1. rock-salt ScSe (Fm-3m), -2% biaxial strain in the (001) plane: MS1 atomic volume 19.8 Å³/atom [experiment: unstrained ScSe (Fm-3m): volume = 20.09 Å³/atom (diffraction)]
2. SnHfSi2O8 (P2/m, #10): r²SCAN+rVV10 conduction-band effective mass 0.60 m_e